DFT results

Calculations on Mn4Sr2GeP3 (P4/mmm, tetragonal) with r2SCAN yield a total density of states (TDOS) at EF of 0.04 per eV per atom.
Calculations on lithium perrhenate (F-43m, cubic) with r2SCAN+U yield a volume per atom of 25.0 Å³ per atom. Measurements on LiReO4 (P-1) find a volume of 14.47 Å³/atom (diffraction).
With r2SCAN, we obtain for ordered Mg2Cd0.5Zn0.5N2 (P4/mmm, tetragonal) an E_f of -0.59 eV atom⁻¹.
Calculations on GaLiK2As2 (Ibam, orthorhombic) with PBE yield a net spin moment of 0.00 μB/atom.
With r2SCAN, we obtain for HfOs2Ge (Fm-3m, cubic) (no spin) a bulk modulus B of 254 GPa.
Calculations on inverse spinel nickel manganite (P4122, tetragonal) with HSE06 yield a calculated band gap of 2.20 eV.
With r2SCAN+U, we obtain for MnSeO3·H2O (Ama2, orthorhombic) an E_f of -1.32 eV atom⁻¹.
With DD-RSH-CAM with spin-orbit coupling, we obtain for rhombohedral LaGaO3 (R-3c) a calculated band gap of 6.49 eV. In experiments on LaGaO3 (orthorhombic perovskite, Pnma), the band gap is 4.4 eV.
With r2SCAN+rVV10, we obtain for NpUSe5 (P42mc, tetragonal) a net spin moment of 0.81 μB/atom.
With r2SCAN+D4, we obtain for SiCH5Br (Cmc21, orthorhombic) an E_f of -0.28 eV atom⁻¹.
Calculations on CuYK2Sb2 (P-4m2, tetragonal) with r2SCAN yield a ρ of 4.11 g cm⁻³, an E_hull (compound itself excluded from the hull) of 64 meV atom⁻¹ and a cohesive energy of the solid of 3.16 eV atom⁻¹.
Calculations on CoMn2Ba2As2O2 (I4/mmm, tetragonal) with r2SCAN yield a net spin moment of 0.00 μB/atom.
Calculations on cubic potassium bromoplatinate with r2SCAN+D3 yield a volume per atom of 29.9 Å³ per atom. Experimentally, it has a volume of 30.80 Å³/atom (diffraction).
With PBE, we obtain for LiBaLaBeO4 (Cmc21) a calculated band gap of 3.39 eV.
Calculations on ZnCu2La2Ba2SiO10 (Aea2, orthorhombic) with a study of an altermagnet's splitting in HSE06 (with r2SCAN's k-mesh correction) (remark: from a coarse k-mesh) yield a mean AM spin splitting at the HSE06 level of 0.100 eV.
Calculations on Ag2GeS3 (Cc) with DD-RSH-CAM with spin-orbit coupling yield a calculated band gap of 2.43 eV. Measurements on Ag2GeS3 (Cmc21) find an optical gap of 2.04 eV (extrapolated as for an indirect gap, at an unstated temperature, by diffuse reflectance, on a polycrystalline sample).
Calculations on Li3Co2P3O11 (P1, triclinic) with r2SCAN+U yield a maximum local magnetic moment of 2.59 μB, a net magnetization of 0.00 T and a ferromagnetic stabilization energy relative to the lowest competing magnetic order of -3 meV per magnetic atom.
Calculations on GaZn5Ni (C2/m, monoclinic) with r2SCAN yield a net spin moment of 0.00 μB/atom.
Calculations on PbNb2C (P-3m1, trigonal) with r2SCAN yield a volume per atom of 18.0 Å³ per atom.
Calculations on FeFrF3 (C2221, orthorhombic) with r2SCAN+U yield a net spin moment of 0.00 μB/atom.
With r2SCAN, we obtain for SnFeNiS4 (P2/m, monoclinic) a maximum local magnetic moment of 3.32 μB, a net magnetization of 0.00 T and a ferromagnetic stabilization energy relative to the lowest competing magnetic order of -239 meV per magnetic atom.
With HSE06, we obtain for beryllium aluminum oxide (P-3m1, trigonal) a calculated band gap of 8.41 eV. In experiments on BeAl2O4 (Pnma), the band gap is 9.0 eV (single crystal, 300 K, estimate from VUV reflection and luminescence excitation spectra).
With PBE, we obtain for LiBaBiS3 (Cmcm) a volume per atom of 25.0 Å³ per atom.
With r2SCAN+D4, we obtain for BAsO3 (R3c, rhombohedral) a ρ of 3.38 g cm⁻³ and an E_hull (compound itself excluded from the hull) of 74 meV atom⁻¹.